We ran r2SCAN on Cu3Ti-type SnCu3 and found that its bulk modulus B is 125 GPa. In experiments on it, the bulk modulus is 113.8 GPa (ultrasonic pulse-echo).

When Sn3PdEr3 (space group C2/m, no. 12) is calculated with r2SCAN, the bulk modulus B is 82 GPa.

We ran r2SCAN on CdCuAsO4 (space group Cmcm, no. 63) and found that its bulk modulus B is 119 GPa.

We ran r2SCAN on GdNiGe3 (space group Cmmm) and found that its bulk modulus B is 105 GPa.

We ran r2SCAN on AlPdGd (space group Pnma, no. 62) and found that its bulk modulus B is 99 GPa.

When Re3W2Ti3 (space group Immm, no. 71) is calculated with r2SCAN, the bulk modulus B is 254 GPa.

When ThTiGe3 (space group P63/mmc) is calculated with r2SCAN, the bulk modulus B is 114 GPa.

We ran r2SCAN+rVV10 on MgRb4Br6 (space group R-3c, no. 167) and found that its bulk modulus B is 17 GPa.